Computed values

## antifluorite Li2Se
PBE results
static dielectric constant: 8

## Ba2ZrPbO6 in P4/mmm
LDA results
static dielectric constant: 41

## willemite-II Si3N4, (110)-plane biaxial strain: -3%
PBEsol results
static dielectric constant: 10
measured: unstrained Si3N4 (amorphous): static permittivity = 7.5 (298 K)

## ordered Hf0.5Zr0.5O2 in P-4m2, (001)-plane biaxial strain: -2.25%
PBE results
remark: doubtful
static dielectric constant: 50
measured: Hf0.5Zr0.5O2 (alloy, mixed orthorhombic/tetragonal): static permittivity = 61 (298 K, 10 nm ALD film, oxygen-deficient (0.1 s ozone dose), 1 kHz, zero bias, small-signal capacitance)

## AgLuS2 in R-3m
PBEsol results
static dielectric constant: 25

## ordered Mg0.75Zn0.25O in Cmmm
PBE results
static dielectric constant: 15

## Na3OCl in Pm-3m
LDA results
static dielectric constant: 15

## CsCl-type AgCl
PBEsol results
static dielectric constant: 27
measured: AgCl (rock salt (B1), Fm-3m): static permittivity = 12.3 (at 1 MHz)

## half-Heusler LiMgP in F-43m
PBEsol results
static dielectric constant: 11

## ordered Ga0.5Al0.5N in P3m1, with the lattice vectors of InAlN2
PBEsol results
static dielectric constant: 12

## InGaAlN3 in Cm
PBEsol results
remark: doubtful
static dielectric constant: 11

## Sc2InN3 in Immm, -3.6% uniaxial strain along [100], other dimensions held
PBE results
static dielectric constant: 43

## MgCdPb2O4 in Pm, +3.6% shear strain between [001] and [010]
PBE results
static dielectric constant: 11

## Mg3Zn2CdS3Se3 in P31m, +2.4% uniaxial strain along [0001]
PBEsol results
static dielectric constant: 9

## ordered Cd0.5Hg0.5Cl2 in C2/m
PBE+D3(BJ) results
static dielectric constant: 8

## Ga2Al2PAs3 in P-4m2
PBEsol results
remark: doubtful
static dielectric constant: 13

## Ba2HfO4 in I4/mmm
PBEsol results
static dielectric constant: 28

## PbSbAsO6 in P312, (0001)-plane biaxial strain: -1%
PBE results
static dielectric constant: 18

## MgZnAl4Se8 in F-43m
PBEsol results
static dielectric constant: 12

## 15R-SiC in R3m, (0001)-plane biaxial strain: +1%
r2SCAN results
static dielectric constant: 10
measured: unstrained SiC (15R, R3m): static permittivity = 9.7 (in the basal plane)

## Zn2HfSnO6 in R3
PBEsol results
static dielectric constant: 23

## stannite CuZn2GaS4, uniaxial strain ∥ [001]: +1.5%
PBEsol results
static dielectric constant: 10

## perite (PbBiO2Cl), (100)-plane biaxial strain: -3%
PBEsol results
static dielectric constant: 23

## ordered Mg0.5Zn0.5O in P3m1, (0001)-plane biaxial strain: +0.5%
PBEsol results
static dielectric constant: 8

## tetragonal GeO2, +2.25% shear, axes [100] and [001]
PBEsol results
static dielectric constant: 14
measured: unstrained GeO2 (P42/mnm): static permittivity = 14.5 (single crystal, in the basal plane, infrared reflectance)

## ordered Cd0.5Zn0.5S in P-4m2, pressure: 4.5 GPa
PBE results
static dielectric constant: 9

## 2H-WSe2, -4.5% biaxial (0001) strain at constant perpendicular cell length
PBE+D3(BJ) results
static dielectric constant: 14
measured: unstrained WSe2 (P63/mmc): static permittivity = 9 (along c)

## HfSnO4 in P21/c, uniaxial strain ∥ [001]: +2%
PBEsol results
static dielectric constant: 19

## ZnO in P42/mnm, +3% biaxial strain in the (001) plane, other dimensions held
PBEsol results
remark: doubtful
static dielectric constant: 11
measured: unstrained ZnO (wurtzite, P63mc): static permittivity = 8.5 (298 K)

## HfZrO3S in Pmm2
PBEsol results
static dielectric constant: 24

## antifluorite Li2S in Fm-3m, +2% biaxial (001) strain at constant perpendicular cell length
AM05 results
static dielectric constant: 8

## CdI2-type HfS2, +2% biaxial (0001) strain at constant perpendicular cell length
PBE+D3(BJ) results
static dielectric constant: 31
measured: unstrained HfS2 (CdI2 type, P-3m1): static permittivity = 23.1 (in the basal plane, 298 K, from oscillator fit to reflectance, infrared reflectance)